First-principles data

[DFT (PBEsol)] Ag3Ga2 [P-3m1]: heat of formation = 0.0 eV per atom
[DD-PBE0] PbCd2STe2 [Imm2], +1.5% biaxial strain in the (001) plane: calculated VBM–CBM gap = 1.6 eV
[HSE06+D3] C6H3Cl3 [C2/c], under 4 GPa: calculated VBM–CBM gap = 4.2 eV
[PET-OMAD-S (machine-learned potential)] CsKNa2Mg4P4 [I4mm]: mean atomic volume = 25 A^3/atom
[MACE-MPA-0 (machine-learned potential)] In2AlGa3Se6 [P1], P1 order (remark: doubtful: it includes the strain energy of another functional's geometry): relative energy vs. Cm ordering = -3.974 meV/atom
[DFT (PBEsol)] La3Ni4Ga2 [C2/m], biaxial ε∥ = +0.8%, (100) plane: mean atomic volume = 19 A^3/atom; vs expt.: unstrained La3Ni4Ga2 (C2/m): volume = 19.89 Å³/atom (diffraction)
[r2SCAN meta-GGA] Ba2RuFeO6 [I4/mmm]: mean atomic volume = 13 A^3/atom
[PET-OMat-S (machine-learned potential)] Sr2Mg2ZnHg3Si4 [Cm]: bulk elastic modulus = 51 GPa
[r2SCAN meta-GGA] Ta2O5 [Pmmn], +0.5% uniaxial strain parallel to [100]: calculated VBM–CBM gap = 2.6 eV; vs expt.: unstrained Ta2O5 (phase not stated): band gap = 3.9 eV
[DFT (PBEsol)] YCr2Ge2 [I4/mmm]: density of states within about 0.2 eV of the Fermi energy = 0.497 states/eV per atom, highest spin moment of any atom = 2.065 μB
[PBE+U] Na2Co2O3F2 [C2]: cell parameter a = 11.22 Å, lattice constant b = 8.031 Å, lattice constant c = 5.908 Å, β (conventional cell) = 90.70 degrees
[HSE06 hybrid DFT] CoB [I41/amd]: elastic stiffness c33 = 670.6 GPa, elastic stiffness c44 = 165.4 GPa, VRH Poisson's ratio = 0.278, polycrystalline P-wave velocity = 8.558 km/s, vt (polycrystal) = 4.747 km/s, elastic-constant Debye temperature TD = 803.4 K; vs expt.: CoB (Pnma): Debye temperature = 696 K (calorimetric, low-temperature specific heat)
[DFT (PBEsol)] Ga7As4Sb3 [R3]: elastic-constant Debye temperature TD = 293.8 K
[MS-PBEl] BaTi2GaO6 [Cm]: highest spin moment of any atom = 0.776 μB
[HSE06 hybrid DFT] CdBe4S3Te2 [Imm2], shear strain of +1.12% between the [001] and [100] directions: calculated lowest direct bandgap = 2.102 eV, E_strained − E_unstrained = 0.377 meV/atom, shear stress τ = 0.558 GPa
[r2SCAN meta-GGA] Cd3PbS3Se [P4/mmm]: mean atomic volume = 23 A^3/atom
[r2SCAN meta-GGA] ZrNi2Cd5 [I4/mmm], in the ZrNi2Al5 lattice: density of states within about 0.2 eV of the Fermi energy = 0.594 states/eV per atom
[r2SCAN meta-GGA] Ba2RuHgO6 [Fm-3m]: calculated VBM–CBM gap = 0.0 eV
[DFT (PBEsol)] NaScAs2O7 [C2], biaxial ε∥ = +1%, (001) plane: mean atomic volume = 13 A^3/atom
[r2SCAN meta-GGA] ZnSnO3 [R32]: effective mass of electrons = 0.22 m_e
[BEEF-vdW] SnSbAs2 [R3m]: mean atomic volume = 28 A^3/atom
[r2SCAN meta-GGA] SrAu2GaAl [I-4m2]: mean atomic volume = 22 A^3/atom
[vdW-DF2] Ta2MoTe6 [C2/m]: heat of formation = -0.2 eV per atom
[DFT (PBEsol)] GdSiO [C2/m]: cell parameter a = 6.574 Å, lattice constant b = 3.798 Å, lattice constant c = 8.620 Å, volumetric mass density = 6.424 g/cm³, mean nearest-neighbour (NN) spacing = 2.306 Å, β (conventional cell) = 104.7 degrees